orthorhombic Nb4CN3 (Fmm2, #42)
functional: MACE-MPA-0 (machine-learned potential)
formation energy: -0.83 eV per atom

monoclinic Cd3In2GaP3Se3 (Cm, #8), at 1 GPa
functional: HSE06 hybrid DFT
volume: 25.7 Å³ per atom

Hf4AgSnN2 (P-6m2)
functional: DFT (PBEsol)
theoretical band gap: 0.00 eV

orthorhombic ordered Mg0.5Cd0.5O (Pmmn, #59)
functional: DFT (PBEsol)
remark: doubtful
hole mass (harmonic mean over directions): 1.293 m_e

Y2TeSeF2 (C2/m), +1% biaxial strain in the (010) plane
functional: GLLB-SC
theoretical smallest direct gap: 1.905 eV

orthorhombic InGaS3 (Cmc2_1, #36), -0.75% biaxial strain in the (010) plane
functional: r2SCAN+D3(BJ)
longest distance from Ga to its first shell of neighbours: 2.330 Å
strain normal to the (010) plane: 0.603 %

trigonal NbGaN2 (P3m1, #156)
functional: r2SCAN meta-GGA
formation energy: -0.56 eV per atom

tetragonal CuGa3As2Te2 (P-4m2, #115), +1% biaxial strain in the (110) plane
functional: DFT (PBEsol)
energy relative to the unstrained cell: 1.267 meV/atom
mean in-plane stress, positive in tension: 0.844 GPa

tetragonal K2NaLiSe2 (P-4m2, #115)
functional: DFT (PBEsol)
theoretical band gap: 2.29 eV

orthorhombic ordered HgTe0.5Se0.5 (Pmn2_1, #31)
functional: rVV10
formation energy: -0.06 eV per atom

TaMo2Si2C5 (P3m1)
functional: MACE-MPA-0 (machine-learned potential)
remark: without LO-TO splitting
highest zone-center phonon: 738 cm⁻¹

rhombohedral Bi, +1.6% biaxial strain in the (11-20) plane
functional: DFT (PBEsol)
remark: without LO-TO splitting
highest zone-center phonon: 98 cm⁻¹
experiment: unstrained Bi (rhombohedral (A7), R-3m): highest zone-centre phonon = 98 cm⁻¹ (Raman)

monoclinic ordered Mg0.5Hg0.5S (C2/m, #12)
functional: DFT (PBEsol)
remark: doubtful
hole mass (harmonic mean over directions): 0.661 m_e

cubic InPd2Cu (Fm-3m, #225)
functional: MACE-MPA-0 (machine-learned potential)
volume: 15.8 Å³ per atom

monoclinic ordered AlTe0.5S0.5 (C2/m, #12)
functional: PET-MAD-S 1.6+D3(BJ) (machine-learned potential)
volume: 26.5 Å³ per atom

orthorhombic ordered Ge0.125Si0.875 (Amm2, #38)
functional: r2SCAN meta-GGA
remark: without LO-TO splitting
highest zone-center phonon: 509 cm⁻¹

K2BaTa2O7 (I4/mmm)
functional: MACE-MPA-0 (machine-learned potential)
shear modulus (Hill average): 54.42 GPa
Young's modulus (Hill average): 137.4 GPa
elastic constant C11: 246.6 GPa
elastic constant C12: 50.65 GPa
elastic constant C13: 48.35 GPa
elastic constant C33: 124.6 GPa

monoclinic GaCl2Br (C2/m, #12), at 6 GPa
functional: r2SCAN+D3(BJ)
theoretical smallest direct gap: 4.325 eV

orthorhombic Ta2NiIrPt2Zn2 (C222, #21)
functional: HSE06 hybrid DFT
remark: without LO-TO splitting
highest zone-center phonon: 225 cm⁻¹

orthorhombic CuSiSO2 (Pmc2_1, #26)
functional: TM
remark: doubtful: it includes the strain energy of another functional's geometry
formation energy: -1.35 eV per atom

fluorite CaF2, +3.38% shear strain between [110] and [001]
functional: DFT (PBEsol)
remark: without LO-TO splitting
highest zone-center phonon: 322 cm⁻¹
experiment: unstrained CaF2 (fluorite, Fm-3m): highest zone-centre phonon = 320 cm⁻¹ (Raman spectroscopy)

tetragonal VNi6Bi (P4/mmm, #123), -3% biaxial strain in the (001) plane, other dimensions held
functional: DFT (PBEsol)
remark: doubtful: the average over energy may be far from the value at the Fermi level itself, and can even change the other way
density of states within about 0.2 eV of the Fermi level: 0.759 states/eV per atom

orthorhombic Nb2RuCu (Cmmm, #65)
functional: GAM
volume: 15.7 Å³ per atom

tetragonal AlN (P4_2/mnm, #136)
functional: MEAM (force field)
remark: doubtful: it relaxed to a cell whose proportions differ from the given one's by over 8%
volume: 10.8 Å³ per atom
experiment: AlN (P63mc): volume = 10.43 Å³/atom (diffraction)

In4AlAs2P3 (Imm2)
functional: DFT-LDA
formation energy: -0.27 eV per atom

CaSrSeTe (R3m)
functional: DFT (PBEsol)
static dielectric constant: 12.1

SrMgO4 (C2)
functional: mTASK
theoretical band gap: 5.02 eV

hexagonal PdAlO2 (P6_3/mmc, #194)
functional: SevenNet-l3i5 (machine-learned potential)
volume: 10.8 Å³ per atom

orthorhombic Sn7C (Pmm2, #25)
functional: r2SCAN meta-GGA
longest distance from C to its first shell of neighbours: 2.425 Å

tetragonal Sr2Cu2GeSi (P4mm, #99)
functional: DFT (PBEsol)
theoretical band gap: 0.00 eV

K3TlIn2I6 (Cm)
functional: SevenNet-l3i5 (machine-learned potential)
volume: 45.7 Å³ per atom

monoclinic Pb2Zn2SeSTe2 (Pm, #6)
functional: HSE06 hybrid DFT
theoretical smallest direct gap: 1.651 eV